Calculated properties

At the GW (G0W0@LDA) level, 1T-hafnium(IV) sulfide in P-3m1, no. 164 (-1.5% uniaxial strain along [11-20]) shows a computed smallest direct gap of 2.844 eV. At the HSE level, Mo1 O6 Y2 in I-42m, no. 121 shows a computed smallest direct gap of 5.366 eV. At the HSE06+D3(BJ) level, Hf2 S3 Se3 Sn1 in P3m1, no. 156 shows a computed smallest direct gap of 2.015 eV. According to TASK, K3AuC4N4 in R3c has a computed smallest direct gap of 5.621 eV. At the HSE level, ordered Mg0.75Zn0.25O in R-3m, no. 166 (+0.8% uniaxial strain along [1-100]) shows a computed smallest direct gap of 5.173 eV. According to DFT-LDA, ordered CaZn1.5Cd0.5SeTe2 in C2, no. 5 has a computed smallest direct gap of 0.828 eV. At the r²SCAN level, Cs2GeCl5Br in I4mm (+1.6% uniaxial strain along [110]) shows a computed smallest direct gap of 2.173 eV. Measurements on Mg0.5Zn0.5O (alloy, P63mc) find a band gap of 4.5 eV (film). According to r²SCAN, ordered Mg0.5Zn0.5O in R3m, no. 160 (-3% uniaxial strain along [11-20]) has a computed smallest direct gap of 2.155 eV.